Formula	Space group	Theory	Average volume per atom [A^3/atom]	measured
alpha-LiGaO₂	R3̄m	r²SCAN	9	LiGaO2 (Pna21): volume 10.75 Å³/atom (diffraction)
Sr₃MgIrO₆	R3̄c	r²SCAN	14	-
La₁₂Ni₆Ag	Im3̄	r²SCAN	28	-
Pd₅AgSi	P4/mmm	r2SCAN+rVV10	15	-
CuAu-type NiPt	-	OFR2	13	-
CaIn₅O₈	P4₃32	r²SCAN	14	-
TaW₂B₄	Immm	GGA-PBEsol	10	-
Ti2Ni-type Mg₂Pd	-	r²SCAN	18	-